Task: estimate the r2SCAN, harmonic result for AuLaO3 (Pbcm, #57) (element: Au).
Answer: one-dimensional root-mean-square displacement of gold at 298 K from r2SCAN 0.068 Å

Task: estimate the r2SCAN result for InAu3O6 (C2/m, #12).
Answer: heat of formation -0.6 eV atom⁻¹

Task: estimate the r2SCAN result for magnesium silver antimonide (MgAgSb) (P-43m, #215).
Answer: calculated VBM–CBM gap 0.2 eV
When MgAgSb (I-4c2) is measured, the band gap is 0.16 eV (estimate from experiment).

Task: estimate the r2SCAN result for Rh2CsP2 (I4/mmm, #139).
Answer: root mean square Fermi velocity 6.03 10⁵ m/s, Drude plasma frequency for E ∥ a 4.07 eV, plasma frequency ω_p along b 4.07 eV, c-axis plasma frequency 1.12 eV and ω_p,mid/ω_p,min 3.6

Q: What does r2SCAN give for L12 Au3Ag(221) surface?
A: The workfunction is 4.8 eV.

Task: estimate the r2SCAN+rVV10, averaged at 300 K result for AlAgTlOF5 (Imma, #74).
Answer: average hole effective mass 3.35 m₀

Q: What does HSE06 give for MgEuSr2Si2O8 (P-3, #147)?
A: The calculated smallest direct gap is 3.27 eV.

Q: What does r2SCAN give for IrRe (P-3m1, #164) (no spin)?
A: The volume per atom is 14 A^3/atom.

Task: estimate the r2SCAN+rVV10 result for W2SnBaO8 (P21, #4).
Answer: heat of formation -2.4 eV atom⁻¹

Task: estimate the r2SCAN+U with independent particles and r2SCAN+U's gap, at long wavelengths result for Ca2CuTaO6 (P21/c).
Answer: Δn(ω→0) in the IPA 0.050 and n(0) (IPA) 2.82

Q: What does r2SCAN+rVV10 give for VAgP2Se6 (P1, #1)?
A: The net magnetization is 0.2 Bohr magnetons per atom.
In experiments on VAgP2Se6 (C2), the saturation moment per atom is 0.15 μB (isothermal magnetization).

Q: What does r2SCAN+rVV10 give for SnIn3O6 (C2, #5) (no spin)?
A: The heat of formation is -1.8 eV atom⁻¹.

Task: estimate the r2SCAN result for CaLuB3O7 (Cmm2).
Answer: net magnetization 0.0 Bohr magnetons per atom

Task: estimate the HSE06 result for Ga3Hg2Cu3Ge4Te16 (P-4, #81).
Answer: calculated smallest direct gap 1.24 eV, calculated density 5.91 g/cc and energy relative to competing phases 14 meV/atom

Task: estimate the r2SCAN result for Ti4SiN3 (R-3m).
Answer: resistivity ρ at 300 K 40 μΩ-cm

Q: What does r2SCAN+U+rVV10 give for Sr2CoO2I2 (I4/mmm)?
A: The net magnetization is 0.0 Bohr magnetons per atom.

Q: What does r2SCAN+rVV10 give for RaTl4Se7 (Pmn21, #31)?
A: The K_0 is 27 GPa.

Q: What does r2SCAN, without spin-orbit coupling, over all directions give for α-strontium germanate?
A: The electron band mass is 0.46 m₀.

Q: What does r2SCAN give for CuTaSi (I4/mmm, #139)?
A: The heat of formation is -0.4 eV atom⁻¹.

Task: estimate the Boltzmann equation in PET-MAD, on a structure that the potential relaxed and DFT didn't result for TiAl2MgO6 (R3, #146) (temperature: 300).
Answer: MLIP-BTE fraction of phonon thermal conductivity arising from intermode tunneling at 300 K 4.14 %, four-phonon scattering fraction for heat-carrying phonons at 300 K (BTE, MLIP) 2.9 %, mean free path above which phonons carry half of the heat at 300 K (Boltzmann transport, machine-learned potential) 33.1 nm, lattice contribution to the a-axis thermal conductivity at 300 K (MLFF + BTE) 13.30 W/mK, lattice contribution to the thermal conductivity along b at 300 K (Boltzmann transport, ML interatomic potential) 13.30 W/mK and c-axis lattice thermal conductivity at 300 K from the Boltzmann transport equation with a machine-learned potential 11.37 W/mK

Task: estimate the r2SCAN+U result for Ni6BaK2Cs3O12 (P-1, #2).
Answer: heat of formation -1.4 eV atom⁻¹

Task: estimate the r2SCAN+rVV10 result for ZnCuTmS3 (R3m, #160).
Answer: volume per atom 19 A^3/atom

Task: estimate the r2SCAN result for ULi3O3N (P63/mmc, #194).
Answer: volume per atom 12 A^3/atom

Q: What does HSE06 with spin-orbit coupling give for AuPbF5 (C2/c, #15)?
A: The calculated VBM–CBM gap is 2.8 eV.